{"formula": "Cd1 Dy1 O6 Sb1 Sr1", "sg": "F-43m", "xc": "MACE-MPA-0 (machine-learned potential)", "atomic volume [Å³/atom]": 14.5}
{"formula": "Ge1 Hf2 O8 Ti1", "sg": "Cm", "case": "(001)-plane biaxial strain: -0.5%", "xc": "DFT (PBEsol)", "atomic volume [Å³/atom]": 12.9}
{"formula": "Ge4 Si1 Ta3", "sg": "P-43m", "xc": "rev-vdW-DF2", "atomic volume [Å³/atom]": 24.6}
{"formula": "Al1 In1 N3 Y1", "sg": "Imm2", "case": "at 4 GPa", "xc": "DFT (PBEsol)", "atomic volume [Å³/atom]": 11.6}
{"formula": "B4 Nb3", "sg": "Immm", "case": "(001)-plane biaxial strain: -1%", "xc": "DFT (PBE)", "atomic volume [Å³/atom]": 10.3, "experimental value": "unstrained B4 Nb3 (Immm): volume 10.97 Å³/atom (diffraction)"}
{"formula": "Fe1 Sb3", "sg": "Im-3", "xc": "MACE-MPA-0 (machine-learned potential)", "atomic volume [Å³/atom]": 23.8}
{"formula": "t-Te", "xc": "DFT (PBEsol)", "atomic volume [Å³/atom]": 31.9, "experimental value": "volume 33.99 Å³/atom (diffraction)"}
{"formula": "TiSn3O8", "sg": "C222", "xc": "DFT (PBEsol)", "atomic volume [Å³/atom]": 13.6}
{"formula": "S4 Se1 Zn5", "sg": "I-4m2", "xc": "PET-OMat-S (machine-learned potential)", "atomic volume [Å³/atom]": 20.9}
{"formula": "Ge2 N8 Si3 Sn1", "sg": "Pm", "xc": "SevenNet-0 (machine-learned potential)", "atomic volume [Å³/atom]": 12.3}
{"formula": "Al5 As6 In1", "sg": "P3m1", "xc": "GFN1-xTB (tight binding)", "atomic volume [Å³/atom]": 22.4}
{"formula": "Ge1 Ir1 Ni1 Si1", "sg": "P4mm", "xc": "DFT (PBEsol)", "atomic volume [Å³/atom]": 13.2}